Formula	Symmetry	System	measured	Functional	Cell volume per atom [Å³/atom]
orthorhombic La$_{3}$SbN	No. 62	-	-	DFT (r2SCAN)	27.4
monoclinic Mg$_{2}$As$_{2}$O$_{7}$	No. 5	-	Mg2As2O7 (C2/m): volume 11.77 Å³/atom (diffraction)	DFT (r2SCAN)	11.8
orthorhombic CoLaO$_{3}$	No. 62	-	CoLaO3 (Pm-3m): volume 11.15 Å³/atom (diffraction)	r²SCAN+U	11.9
PdGe2	Pa-3	-	-	r²SCAN+rVV10	18.4
rhombohedral MgY$_{2}$Te$_{4}$	No. 166	-	-	r²SCAN+rVV10	32.1
tetragonal Ga$_{2}$Mn$_{5}$Si	No. 139	-	-	DFT (r2SCAN)	12.8
tetragonal AlBeMgAgSe$_{4}$	No. 82	-	-	r²SCAN+rVV10	22.6
tetragonal ordered Hf$_{0.8}$Zr$_{0.2}$C	No. 87	-	-	DFT (r2SCAN)	12.6
trigonal Ta$_{2}$ZnO$_{6}$	No. 150	-	Ta2ZnO6 (Pbcn): volume 11.32 Å³/atom (diffraction)	DFT (r2SCAN)	11.5
tetragonal Cu$_{2}$Zr$_{4}$KSi$_{4}$P$_{2}$Se$_{2}$F	No. 139	-	-	r²SCAN+rVV10	18.1
Sn2S3	R-3	-	Sn2S3 (Pnma): volume 23.34 Å³/atom (diffraction)	r²SCAN+rVV10	25.0
orthorhombic Rh$_{4}$Ru$_{6}$La$_{10}$NaSi$_{8}$O	No. 38	non-spin-polarized	-	DFT (r2SCAN)	22.2
rhombohedral ZnFe$_{3}$C	No. 166	-	-	DFT (r2SCAN)	11.3
orthorhombic Cd$_{4}$NO$_{3}$F$_{7}$	No. 54	-	-	HSE06+D3	12.6
rhombohedral Mg$_{3}$SiPo	No. 166	-	-	r²SCAN+rVV10	26.5
rhombohedral SnSb$_{2}$Te$_{4}$	No. 166	-	volume 31.94 Å³/atom (diffraction)	DFT (r2SCAN)	33.6